First-principles data

[WC] V₂S₅ (Cmmm): density of states within about 0.2 eV of the Fermi level = 0.525 states/eV per atom, spin polarisation near the Fermi level = 16.90 %, largest spin moment on one atom = 0.562 μB
[AM05] C (R3̄): calculated band gap = 3.3 eV; vs measured: C (diamond, Fd-3m): band gap 5.47 eV (300 K)
[PET-OMAD-S (machine-learned potential)] CdPbPSb (R3m): elastic constant C11 = 47.04 GPa, elastic constant C12 = 47.56 GPa, elastic constant C13 = 34.00 GPa, elastic constant C33 = 60.73 GPa, elastic constant C44 = 12.07 GPa
[PBEsol] BiSbSTe2, sheet: calculated smallest direct gap = 0.934 eV
[PBEsol] BaFe₂P₂ (I4/mmm), at 5 GPa: lattice constant a = 3.751 Å, lattice constant c = 11.80 Å, density = 6.219 g/cm³, mean distance to the nearest neighbour = 2.386 Å, shortest distance from Ba to its first shell of neighbours = 3.236 Å, longest distance from Ba to its first shell of neighbours = 4.047 Å; vs measured: BaFe2P2 (I4/mmm) at ambient pressure: a = 3.84, c = 12.442 Å (diffraction)
[PBEsol] AgGaSeS (I2₁2₁2₁): volume = 23 Å³ per atom
[PET-OMAD-S (machine-learned potential)] ordered Hf₀.₈Zr₀.₂C (R3̄m), -2.25% biaxial strain parallel to (0001), zero out-of-plane strain: energy relative to the unstrained cell = 21.70 meV/atom, mean in-plane stress, positive in tension = -13.34 GPa
[PBEsol] HfCoIr₂Si₄ (Pm), +3% equibiaxial strain in (001): longest distance from Co to its first shell of neighbours = 2.356 Å, strain normal to the (001) plane = -3.313 %
[PBE] PbCaFeTaO6 (F-43m) (remark: doubtful): magnetic moment = 0.1 μB per atom
[GW (G0W0 from PBE)] ZnO: calculated smallest direct gap = 2.022 eV; vs measured: band gap 3.4 eV (0 K)
[PBEsol] LuAlSi2O7 (C2/c): calculated band gap = 4.3 eV
[PBE] Ti₄N₄SO (Cm), shear strain of +4.5% between the [100] and [010] directions: calculated smallest direct gap = 2.010 eV